crystal, space group, system, functional, average volume per atom [Å³/atom], experiment
CoIrAl, F-43m, spins parallel, GGA-PBEsol, 15.4, -
NiCo5Ge3, P63/mcm, at 6 GPa, GGA-PBEsol, 11.0, -
ScHfYTi5, Amm2, -, r²SCAN, 20.3, -
beta-CuCNS, R3m, -, HSE06, 18.0, CuCNS (Pbca): volume 16.53 Å³/atom (diffraction)
LaB4C4, P-6m2, -, MS2, 12.9, -
SeOI2, P21/c, at 1 GPa, rev-vdW-DF2, 28.4, -
Zn3S2Se, P-4m2, -, r²SCAN, 20.6, -
KHgTe, C2/m, -, GGA-PBEsol, 34.8, -
Sr2MgTe3, P-3m1, P-3m1 order with 17% unlike pairs, r²SCAN, 33.7, -
BaSrIn4O8, P-31m, -, GGA-PBEsol, 17.5, -
bcc tantalum, -, -, EAM (force field), 18.0, volume 18.01 Å³/atom (diffraction)
Zn4HgSeTe4, P1, -, HSE06, 28.9, -
GaAl3N2P2, P3m1, -, OFR2, 15.3, -
ordered Cd0.125Zn0.875Se, P3m1, -, r²SCAN, 23.5, -
CuN3, I41/amd, at 2 GPa, r2SCAN+rVV10, 10.6, -
Sr6Pt2Au, P-31m, -, GGA-PBEsol, 37.4, -